According to r2SCAN meta-GGA, rhombohedral CsTe2O6(01-12) surface in R-3m has a surface energy of 0.67 J/m2.
According to r2SCAN meta-GGA, MgCu4Sn-type YMgNi4(100) surface has a work function of 4.01 eV.
At the r2SCAN meta-GGA level, trigonal Ba5Co5O14(01-11) surface in P-3m1 (remark: may be polar) shows a surface energy of 0.91 J/m2.
At the RPBE level, the (100) surface of Ti4C3N in Pm-3m shows an adsorption energy of N by RPBE of 0.19 eV.
According to HSE06 hybrid DFT, rhombohedral HgCdO2 in R-3m has a volume of 16.6 Å³/atom. Experimentally, HgCdO2 (C2/m) has a volume of 15.04 Å³/atom (diffraction).
According to HSE06 hybrid DFT, rhombohedral InAl16Sb15O48 in R3 has a computed band gap with spin-orbit coupling of 3.51 eV.
According to a search for hops corrected in HSE06 (with a learned potential, which alone relaxed some or all structures), scheelite-type hafnium germanate (ion: Cu, by: interstitial, directions: 1) has a migration barrier for interstitial Cu along the easiest path, by HSE06 of 0.832 eV.
According to the study of a defect in DD-RSH-CAM (with r2SCAN's lattice and size correction), interstitial H (H_i) in monoclinic Ag2Ga2Se3S in C2 has a defect's donor level by DD-RSH-CAM, below the conduction-band bottom of 0.28 eV, a defect's acceptor level by DD-RSH-CAM, above the valence-band top of 1.89 eV, a defect's deepest level by DD-RSH-CAM, from the nearer band edge of 0.28 eV and a formation energy of interstitial H⁺ at the valence-band top, from H2 gas, by DD-RSH-CAM of 0.17 eV.
According to r2SCAN+rVV10, monoclinic lanthanum tantalate has a formation energy of -3.58 eV/atom.
According to r2SCAN meta-GGA, tetragonal PuPd2Si2 in I4/mmm has a largest atomic moment of 4.90 μB, a magnetisation of 0.00 T, a size of the spin polarisation at Fermi level of 0.00 % and a lead of parallel spins over the best other order of -30 meV per magnetic atom.
According to r2SCAN meta-GGA, trigonal TiV8W3(11-21) surface in P3m1 has a surface energy of 3.13 J/m2.
According to r2SCAN meta-GGA, hexagonal Y6FeSb2(11-20) surface in P-62m has a surface energy of 0.94 J/m2.
At the PBE0 level, Cr8Hf7MoF48 in I4/mmm (remark: the magnetic order is undecided) shows a largest atomic moment of 3.18 μB, a magnetisation of 0.15 T and a lead of parallel spins over the best other order of -7 meV per magnetic atom.
According to r2SCAN+rVV10, rhombohedral NaSc3Se4(01-18) surface in R-3m has a work function of 3.21 eV.
At the r2SCAN meta-GGA level, rhombohedral lithium scandate in R-3m shows a density of 3.44 g/cm³, an energy above competing phases of 44 meV/atom and a cohesive energy of 6.03 eV/atom.
According to r2SCAN meta-GGA, monoclinic TmMoO4 in C2/c (remark: 4f moments left out) has a net magnetic moment of 0.00 μB/atom.
According to r2SCAN meta-GGA, rhombohedral Co7Pt6 in R-3m has a density of 15.48 g/cm³, an energy above competing phases of 40 meV/atom, a cohesive energy of 5.26 eV/atom and a states at Fermi level of 0.74 per eV per atom.
According to r2SCAN meta-GGA, interstitial He (He_i) in orthorhombic Mg3NbRh4 in Pmmm (remark: in a cell of 16 atoms) has a binding energy of one added He atom of -3.43 eV and a volume that one added He atom takes up of 9.5 Å³.
At the r2SCAN+rVV10 level, monoclinic MgSc2Te4 in C2/m shows a net magnetic moment of 0.00 μB/atom.
At the r2SCAN+rVV10 level, Zr2Te3 in C2/m shows a formation energy of -1.03 eV/atom.
At the r2SCAN+rVV10 level, hexagonal GaHf3N2(10-10) surface in P63/mmc shows a surface energy of 2.01 J/m2.
At the r2SCAN, against HSE06's band edges level, interstitial Na (Na_i) in hexagonal lanthana shows a defect's donor level, below the conduction-band bottom of 0.21 eV and a defect's deepest level, from the nearer band edge of 0.21 eV.
According to r2SCAN+rVV10, tetragonal Ag2AlBS4 in I-4 has a net magnetic moment of 0.00 μB/atom.
At the r2SCAN meta-GGA level, monoclinic Mn2Ti3O8 in C2/m shows a formation energy of -2.90 eV/atom.
At the r2SCAN meta-GGA level, a dilute Co solute in orthorhombic HfNbC in Pmn21 shows a heat of solution of Co of 2.03 eV, a heat of solution of Co at saturation of 2.43 eV and a change of volume by one atom of Co of 9.8 Å³.
According to r2SCAN meta-GGA, monoclinic Cs2Mg3SnP4 in Cm has a net magnetic moment of 0.00 μB/atom.
At the r2SCAN meta-GGA level, orthorhombic PbMg40Zn7N32(010) surface in Imm2 (remark: perhaps lowered by a distortion) shows a surface energy of 1.56 J/m2.
At the r2SCAN meta-GGA level, CaIr6Si4 in P-6m2 shows a formation energy of -0.81 eV/atom.
According to derived from HSE06, and from the study of doping limits (r2SCAN, against HSE06's band edges), SrZnB2O5 in C2 has a span between the two doping limits of 2.92 eV.
According to a fit to the RPA's screening (on r2SCAN's bands), orthorhombic BeGeN2 in Pca21 has an inverse range of the screening of 1.46 Å⁻¹.
At the r2SCAN meta-GGA level, Er2OsAl3 in P63/mmc shows a density of 9.02 g/cm³, an energy above competing phases of -114 meV/atom and a states at Fermi level of 0.53 per eV per atom.
According to PBE0, scheelite-type scandium vanadate has a volume of 10.4 Å³/atom. In experiments on ScVO4 (I41/amd), the volume is 11.72 Å³/atom (diffraction).